Calculated properties

## Fr2PdF5 [#123], +0.5% biaxial strain in the (001) plane
DFT (PBEsol) results
volume: 22.8 Å³/atom

## CdSn2Se3 [I4/mmm]
PET-OMat-S (machine-learned potential) results
volume: 26.6 Å³/atom

## Sc2InAlN4 [#8]
DFT (PBEsol) results
volume: 10.9 Å³/atom

## SiClF3 [Cmc21], at 4 GPa
MACE-MPA-0+D3(BJ) (machine-learned potential) results
volume: 15.2 Å³/atom

## Al3BP4 [#160]
CHGNet 0.3.0 (machine-learned potential) results
volume: 18.2 Å³/atom

## PbCd2ZnSe4 [#1], Cm order with 46% unlike pairs
DFT (PBEsol) results
volume: 28.2 Å³/atom

## UCuGa [P-62m]
DFT (PBEsol) results
volume: 17.2 Å³/atom

## NiN4H6O4 [#12], at 6 GPa
rev-vdW-DF2 results
volume: 7.5 Å³/atom

## InAgSe2 [#113]
r2SCAN meta-GGA results
volume: 23.8 Å³/atom
experimental value: InAgSe2 (I-42d): volume 27.27 Å³/atom (diffraction)

## Mn4Pt2ZnCu [#21]
r2SCAN meta-GGA results
volume: 14.0 Å³/atom

## Ca2Sr2SiGe [#115], at 1.5 GPa
HSE06 hybrid DFT results
volume: 32.8 Å³/atom

## NiSb4Te7 [#164], at 2 GPa
r2SCAN+rVV10 results
volume: 28.4 Å³/atom

## MgNiO2 [Pmmm]
r2SCAN meta-GGA results
volume: 9.1 Å³/atom

## Ta4Rh [#87], +1.5% biaxial strain in the (001) plane
r2SCAN meta-GGA results
volume: 17.4 Å³/atom

## carbon bisulfide (CS2) [#64], at 2 GPa
r2SCAN+D3(BJ) results
volume: 21.6 Å³/atom

## Cd2HgZnS4 [#6], Pm order with 46% unlike pairs
Stillinger-Weber (force field) results
volume: 23.6 Å³/atom

## Co8NiAg [P3m1], +3% biaxial strain in the (11-20) plane
DFT (PBEsol) results
volume: 11.5 Å³/atom

## Sc3YN2 [#194], -2.4% biaxial strain in the (0001) plane
r2SCAN meta-GGA results
volume: 16.2 Å³/atom

## CsRbCu2H4 [#216]
PET-OMat-S (machine-learned potential) results
volume: 15.8 Å³/atom

## C22H10Cl4N2 [#2], at 4 GPa
r2SCAN+D3(BJ) results
volume: 10.1 Å³/atom
experimental value: C22H10Cl4N2 (P-1) at ambient pressure: volume 12.57 Å³/atom (174 K, diffraction)

## ruthenium(IV) sulfide (RuS2) [#136]
HSE06 hybrid DFT results
volume: 16.9 Å³/atom
experimental value: RuS2 (Pa-3): volume 14.72 Å³/atom (diffraction)

## HfSnS2Se2 [#164]
PET-OMat-S+D3(BJ) (machine-learned potential) results
volume: 23.6 Å³/atom

## Ag4Sn [C2/m]
HSE06 hybrid DFT results
volume: 18.8 Å³/atom

## BaBi2O6 [#162]
DFT (PBEsol) results
volume: 17.3 Å³/atom

## Sc2CoGa [#123]
MACE-MPA-0 (machine-learned potential) results
volume: 17.0 Å³/atom

## Al4As3Sb [#115]
PET-OMat-S (machine-learned potential) results
volume: 25.1 Å³/atom

## Zr2CoPtSi2 [C2/m]
vdW-DF3-opt1 results
volume: 15.4 Å³/atom

## AgCN [R3m]
PET-OMAD-S+D3(BJ) (machine-learned potential) results
remark: doubtful: it relaxed to a cell whose proportions differ from the given one's by over 8%
volume: 16.0 Å³/atom

## TaWCo3Ni3 [#38]
DFT (PBEsol) results
volume: 11.5 Å³/atom

## zirconium triselenide (ZrSe3) [#63], at 1 GPa
DFT-LDA results
volume: 22.0 Å³/atom
experimental value: ZrSe3 (P21/m) at ambient pressure: volume 23.89 Å³/atom (diffraction)

## Al2TaNbO8 [P-1]
DFT (PBEsol) results
volume: 10.0 Å³/atom

## Sc5Sb [#65], at 1 GPa
CHGNet 0.3.0 (machine-learned potential) results
volume: 23.0 Å³/atom